First-principles data

Within r2SCAN, orthorhombic Br4 Cl4 Cs3 Fr1 [Amm2] is found to have a ⟨ε∞⟩ of 3.045 and an isotropically averaged refractive index n(λ → ∞) of 1.745. tetragonal Al4 La1 Nb2 [I4/mmm] was studied in MACE-MPA-0 (machine-learned potential), where its mean atomic volume equals 19.4 Å³/atom. rhombohedral Cd1 Pb2 Sn1 Te4 [R3m] (ε = +2% along [0001], all other strain components zero) was studied in HISS, where its calculated bandgap equals 0.78 eV. Within r2SCAN, orthorhombic Au1 Pt3 Ru2 V2 [Fmmm] (remark: doubtful) is found to have a ΔEf of -0.29 eV per atom. Within r2SCAN, CaY2Al9 [R-3m] is found to have a DOS within ~0.4 eV of EF of 0.441 states/eV per atom. Within PET-OMAD-S (machine-learned potential), tetragonal Al2 N1 P1 [P4̄m2] (-0.8% [100] uniaxial strain) is found to have a mean atomic volume of 14.7 Å³/atom. tetragonal Ba1 F1 Sc1 Te2 [P4/mmm] was studied in r2SCAN0+SOC, where its calculated bandgap equals 1.72 eV. Ru5Ni [P-6m2] was studied in r2SCAN, where its phonon-limited basal-plane resistivity at 300 K equals 10.14 uOhm cm, its phonon-limited electrical resistivity ρc at 300 K equals 13.93 uOhm cm, its electron-phonon coupling strength λ equals 0.473 and its mean free path le of conduction electrons at 300 K equals 5.695 nm. trigonal Mo1 Nb1 S3 Se1 [P3m1] (+1.5% [112̄0] uniaxial strain) was studied in SCAN+rVV10, where its calculated bandgap equals 0.00 eV. rhombohedral Mo4 Ta1 [R3̄m] was studied in HSE06 (remark: without LO-TO splitting), where its highest-frequency Γ mode without LO–TO splitting equals 257 cm⁻¹. Within r2SCAN, CdZnSeTe [Pmm2] (+3% biaxial strain in the (001) plane, other dimensions held) is found to have a strain energy of 15.42 meV per atom and an average in-plane stress (σxx + σyy)/2 (tensile > 0) of 2.865 GPa. Within BEEF-vdW, tetragonal Au1 Ge1 In2 Sr1 [I4mm] is found to have a ΔEf of -0.42 eV per atom. Within PET-MAD-S 1.6 (machine-learned potential), rhombohedral Ag1 Ca1 Zn2 [R3m] is found to have a mean atomic volume of 21.1 Å³/atom. Within AK13, trigonal Be1 Se3 Zn2 [P3m1] is found to have a calculated bandgap of 3.27 eV. Within HISS, monoclinic Al1 As2 Ga2 In1 N2 [Pm] is found to have a mixing energy relative to InGaNAs and AlGaNAs in the Pmc21 structure of 27.93 meV per atom. tetragonal Ga1 Sc2 [I4/mmm] was studied in LDA, where its mean atomic volume equals 19.3 Å³/atom. Within AM05, rocksalt aluminum nitride (sheared by +1.2% between the [110] and [001] axes) is found to have a calculated minimum direct energy gap of 5.579 eV. As measured, AlN (F-43m) has a smallest direct gap of 5.93 eV (film, spectroscopic ellipsometry). tetragonal As3 Cs1 Mg4 [P4/mmm] was studied in mBJ, where its average electron effective mass equals 0.39 m_0. Within r2SCAN+D3(BJ)-ATM, Ba2SiO4 [Fddd] is found to have a mean atomic volume of 17.3 Å³/atom. Measurements on Ba2SiO4 (Pnma) find a volume of 15.84 Å³/atom (diffraction). Within HSE06, Pb3Hg3S4Se2 [P3m1] is found to have a mean atomic volume of 31.8 Å³/atom. Within r2SCAN, monoclinic Co1 Mg1 Pt2 [C2/m] is found to have a cell parameter a of 5.644 Å, a unit-cell parameter b of 7.191 Å, a lattice parameter c of 2.830 Å, a theoretical density of 13.69 g/cc, a mean nearest-neighbour distance of 2.687 Å and a mean separation ⟨d⟩ between cobalt and its 12 closest neighbors of 2.734 Å. Within PBEsol, rhombohedral Ga3 Gd1 O6 [R3] (-2.4% [0001] uniaxial strain) is found to have a cell parameter a of 5.241 Å, a lattice parameter c of 13.35 Å, a theoretical density of 7.254 g/cc, a mean nearest-neighbour distance of 1.968 Å, a shortest O–neighbor distance in the first coordination shell of 1.921 Å and a distance from oxygen to the furthest atom in its first coordination sphere of 2.191 Å. Ca6Se5 [C2/m] was studied in MACE-MPA-0+D3(BJ) (machine-learned potential), where its GH equals 29.54 GPa, its Young's modulus (Voigt–Reuss–Hill average) equals 72.98 GPa, its maximum zone-centre phonon frequency ω_max of the modelled cell equals 212.0 cm⁻¹, its Poisson's ratio (Hill) equals 0.235, its speed of sound (longitudinal, polycrystalline) equals 4.905 km s⁻¹ and its polycrystalline transverse sound velocity equals 2.886 km s⁻¹. Within PBEsol, cubic ordered Cs₀.₇₅Li₀.₂₅Br [Pm3̄m] is found to have a theoretical density of 3.527 g/cc, a mean nearest-neighbour distance of 3.495 Å, a cell parameter a of 6.990 Å, a mean separation ⟨d⟩ between lithium and its 6 closest neighbors of 3.495 Å and a mean separation ⟨d⟩ between cesium and its 6 closest neighbors of 3.495 Å. orthorhombic Br1 Cl2 Cs2 Cu2 I1 [Amm2] (+1.5% [001] uniaxial strain) was studied in PET-MAD-S 1.6 (machine-learned potential), where its mean atomic volume equals 32.0 Å³/atom. Within SOGGA, tetragonal cadmium diphosphide [I4₁22] is found to have a calculated minimum direct energy gap of 1.544 eV. Measurements on CdP2 (P43212) find a band gap of 2.06 eV (single crystal, 300 K). Within LDA, rhombohedral Na2 P1 Rb1 [R3̄m] (remark: doubtful: the gap is so narrow that the bands may be inverted) is found to have an average electron effective mass of 0.07 m_0. tetragonal Ni2 Ru1 Si3 [P4/mmm] was studied in r2SCAN, where its DOS within ~0.2 eV of EF equals 0.259 states/eV per atom. Within r2SCAN, tetragonal Cu1 Rh1 Si2 Zr1 [I4̄m2] is found to have a DOS within ~0.2 eV of EF of 0.468 states/eV per atom, a directionally averaged bare plasma frequency of 3.873 eV, a Drude plasma frequency for light polarized in the basal plane of 3.677 eV, an ωp ∥ c of 4.237 eV, a ρ × λ (directional average) of 15.01 10⁻¹⁶ Ω m² and a ρ0λ within the basal plane of 16.20 10⁻¹⁶ Ω m². Within r2SCAN, tetragonal Cd1 Sn1 Te4 Zn2 [I4̄] is found to have a theoretical density of 5.316 g/cc, a mean nearest-neighbour distance of 2.735 Å, a cell parameter a of 6.583 Å, a lattice parameter c of 12.57 Å and a mean distance between the tin site and the 4 closest atoms of 3.081 Å. Within PBEsol, rhombohedral ordered Ga₀.₅Al₀.₅P [R3m] is found to have a bulk modulus K of 78 GPa. TaS2 [R-3m] was studied in vdW-DF2 (remark: without LO-TO splitting), where its highest-frequency Γ mode without LO–TO splitting equals 344 cm⁻¹. Experiment gives TaS2 (2H, P63/mmc) a highest zone-centre phonon of 404 cm⁻¹ (single crystal, 300 K, Raman spectroscopy).